DFT results

crystal; space group; system; observed; theory; remark; result
AlB2-type ScB2; P6/mmm; Na substituting for Sc, 1 in 8; -; GGA-PBEsol; -; near-Fermi-level density of states (DOS, window half-width ≈ 0.4 eV) 0.250 states/eV per atom
TaMnNi14; P4/mmm; neutral N interstitial, 32-atom cell; -; r2SCAN meta-GGA; -; "near-Fermi-level density of states (DOS, window half-width ≈ 0.4 eV) 0.965 states/eV per atom; spin polarisation of the electronic states near the Fermi level -54.80 %; net spin magnetization integrated over the cell 19.78 μ_B; largest local spin magnetic moment μ_spin 3.616 μ_B"
intermetallic Ti2TaCo3; Imma; (001) surface, 5.9 Å film; -; r2SCAN meta-GGA; -; near-Fermi-level density of states (DOS, window half-width ≈ 0.2 eV) 0.867 states/eV per atom
In3AlAs2Sb2; Amm2; Pb_In center (site 2 of 2), 1 in 12; -; HSE06 hybrid DFT; doubtful: it includes the strain energy of another functional's geometry; substitution energy E_sub 1.3 eV
strontium indium gallium sulfide (Sr2InGa3S8); P222; -; -; GGA-PBEsol; -; "E_onset (α = 10 μm⁻¹) 3.272 eV; R(589 nm) 21.44 %; n(589 nm) 2.725; imaginary refractive index (589 nm) 0.000; n(193 nm) 2.189; imaginary refractive index (193 nm) 2.251"
Co3NiSiGe; Pmn21; -; -; GGA-PBEsol; -; bulk modulus B0 224 GPa
indium selenide (InSe2); C2/m; atomically thin sheet, 2 layers; -; rVV10; doubtful: the gap is so narrow that the bands may be crossed or inverted; calculated E_gap 0.1 eV
Cs2TeCl4I2; I4/mmm; (101) surface, 12.5 Å film; -; DFT-LDA; -; electron affinity 3.9 eV
praseodymium manganese silicide (PrMnSi); P4/nmm; -; -; r2SCAN meta-GGA; -; total magnetic moment per atom 2.3 μ_B/atom
sodium copper zirconium fluoride (NaCuZr2F11); P-1; V_F⁰ center (site 1 of 6), 30-atom cell; -; HISS; -; "calculated widest band gap in the vicinity of the Fermi level 2.369 eV; calculated energy gap between occupied and unoccupied states 1.209 eV; net spin magnetization integrated over the cell 1 μ_B; largest local spin magnetic moment μ_spin 0.884 μ_B"
TiO2(B); -; -; a = 12.197, b = 3.754, c = 6.535 Å (on the paper's own axes); HSE06 hybrid DFT; -; "lattice parameter along the a axis 12.14 Å; unit-cell parameter b 3.724 Å; unit cell dimension c 6.531 Å"
intermetallic Rh3Co4; R-3m; (11-20) surface, 5.2 Å film; -; GGA-PBEsol; -; workfunction 4.6 eV